Calculated properties

RhPt<sub>2</sub>Cu<sub>4</sub>Ni [I4/mmm, no. 139] by HSE06 (remark: doubtful: it includes the strain energy of another functional's geometry) → RhPt<sub>2</sub>Cu<sub>5</sub>–RhPt<sub>2</sub>Ni<sub>5</sub> mixing energy (I4/mmm endmembers as reference) 108.3 meV atom⁻¹
TaAs [P63/mmc], (10-10) surface, 11.6 Å film by r²SCAN+D3(BJ)-ATM → theoretical band-gap energy 0.00 eV
C15 GdIr<sub>2</sub> by HSE06 → density of states within about 0.4 eV of the Fermi energy 0.546 states/eV per atom, spin polarization near the Fermi level 13.62 %, maximum local spin moment 7.167 Bohr magnetons
IrRuRh3Pt2 [Cm, No. 8] by r²SCAN+SOC → formation energy -0.01 eV/atom
InGa<sub>5</sub>Al<sub>2</sub>Sb<sub>8</sub> [P1, no. 1], neutral Al vacancy (site 1 of 2), 32-atom cell by r²SCAN → average outward displacement of the defect's nearest neighbors -0.280 Å, greatest distance moved by any host atom 0.488 Å
Pt<sub>3</sub>Ag<sub>2</sub> [R-3m, no. 166] by r²SCAN+SOC → density of states within about 0.2 eV of the Fermi energy 0.714 states/eV per atom
Ta<sub>3</sub>Mo<sub>2</sub> [I4/mmm, no. 139], (110) surface, 6.8 Å film by r²SCAN+SOC (remark: doubtful: it includes the strain energy of another functional's geometry) → specific surface energy 2.85 J m-2
In<sub>7</sub>P<sub>5</sub>Sb<sub>2</sub> [Cm, no. 8], Zn at the In position (site 6 of 7), 1 in 21 by HISS (remark: doubtful) → cell spin magnetic moment 0.000 Bohr magnetons, maximum local spin moment 0.053 Bohr magnetons
RhNiCuZn [F-43m, no. 216], Mn at the Cu position, 1 in 8 by PBEsol → density of states within about 0.4 eV of the Fermi energy 1.134 states/eV per atom, spin polarization near the Fermi level 1.26 %, cell spin magnetic moment 4.247 Bohr magnetons, maximum local spin moment 2.919 Bohr magnetons
WAlO<sub>4</sub> [P2<sub>1</sub>/c, no. 14], (010) surface, 4.5 Å film by HSE06 (remark: doubtful: it includes the strain energy of another functional's geometry) → specific surface energy 0.84 J m-2
aragonite CaCO<sub>3</sub>, (001) surface, 7.9 Å film by r²SCAN+D3(BJ) → electron affinity (EA) 0.46 eV
Ti<sub>2</sub>MoSi<sub>2</sub> [P4/mbm, no. 127], neutral Mo vacancy, 40-atom cell by r²SCAN → density of states within about 0.4 eV of the Fermi energy 0.478 states/eV per atom
Ba<sub>2</sub>NiF<sub>6</sub>, (0001) surface slab, about 9 Å thick (on the ordered crystal's own axes), with Ca for the outermost Ba by PBEsol → electron affinity (EA) 3.48 eV
LaYP<sub>2</sub> [P4/mmm, no. 123], neutral La vacancy, 32-atom cell, from the pure elements by r²SCAN → ΔE<sub>f</sub> 7.64 eV
TiTa<sub>2</sub>W<sub>5</sub> [I4/mmm, no. 139], neutral antisite W on the Ti sublattice, 32-atom cell, from the pure elements by r²SCAN+SOC (remark: doubtful: it includes the strain energy of another functional's geometry) → ΔE<sub>f</sub> -0.47 eV
Al4PAs3 [P3m1], (11-20) surface, 7.9 Å film by HISS → theoretical lowest direct band-gap energy E<sub>dir</sub> 2.743 eV
BiSF [P63mc], (11-20) surface, 8.1 Å film by HISS → theoretical lowest direct band-gap energy E<sub>dir</sub> 3.169 eV
Y<sub>2</sub>Cu<sub>2</sub>GeSn [P3m1, no. 156], neutral Y vacancy (site 1 of 2), 24-atom cell, from the pure elements by LDA (remark: doubtful: it includes the strain energy of another functional's geometry) → ΔE<sub>f</sub> 3.91 eV
Ti<sub>3</sub>VC<sub>2</sub>P<sub>2</sub> [P3m1, no. 156], (11-20) surface, 4.7 Å film by r²SCAN → workfunction 4.23 eV
Mg<sub>3</sub>ZnHgSTe<sub>4</sub> [Cm, no. 8] by HSE06 → effective mass of electrons 0.19 m_e
PtPd<sub>9</sub>Sn<sub>2</sub> [P4/mmm, no. 123], Sb at the Sn position, 1 in 8 by PBEsol → substitution energy 0.43 eV
NbMo2ReS8 [Imm2], point defect Nb_{i} (q = 0), simulation box of 24 atoms by GFN1-xTB (tight binding) → theoretical E<sub>gap</sub> (HOMO-LUMO) 0.000 eV
Ta<sub>6</sub>CN<sub>2</sub> [P-3m1, no. 164], neutral Ta vacancy (site 2 of 3), 36-atom cell by r²SCAN+SOC → density of states within about 0.4 eV of the Fermi energy 0.379 states/eV per atom
Sr<sub>2</sub>SnO<sub>4</sub> [P4<sub>2</sub>/ncm, no. 138] by SOGGA11 → formation energy -2.00 eV/atom
Y<sub>4</sub>Ga<sub>2</sub>O [I4/mmm, no. 139], (100) surface, 9.0 Å film by r²SCAN → density of states within about 0.2 eV of the Fermi energy 0.572 states/eV per atom
TaCo2 [Fd-3m] by PBEsol → cell volume per atom 12.2 Å³ per atom [experiment: volume 12.59 Å³/atom (diffraction)]
La2NiGa10 [I4/mmm], (101) surface, 8.5 Å film by r²SCAN → mean nearest-neighbor separation 2.611 Å, slab thickness between the outermost nuclei 8.008 Å, shortest interatomic distance 2.363 Å
RhPt<sub>2</sub>Zn<sub>3</sub> [P4/mmm, no. 123], (101) surface, 11.4 Å film by BEEF-vdW → specific surface energy 1.69 J m-2
VNbO<sub>4</sub> [P-42<sub>1</sub>m, no. 113], (100) surface, 7.0 Å film by r²SCAN → net magnetization 0.22 μB/atom
AgCuAl<sub>2</sub>S<sub>4</sub> [I-42m, no. 121], In at the Al position, 1 in 8 by HSE06 → theoretical largest energy gap near the Fermi level 2.278 eV, theoretical E<sub>gap</sub> (HOMO-LUMO) 2.278 eV
SrHI [P4/nmm, no. 129], free-standing 2D crystal, 2 layers by HISS → IP 7.39 eV
PdNi<sub>2</sub>Ge<sub>2</sub> [Pm, no. 6] by PBEsol → density of states within about 0.2 eV of the Fermi energy 0.455 states/eV per atom, G<sub>VRH</sub> 48.37 GPa, VRH Young's modulus 132.5 GPa, isotropic Poisson ratio (VRH) 0.370, polycrystalline longitudinal sound velocity 5.014 km/s, transverse sound velocity v<sub>t</sub> of the polycrystalline aggregate 2.281 km/s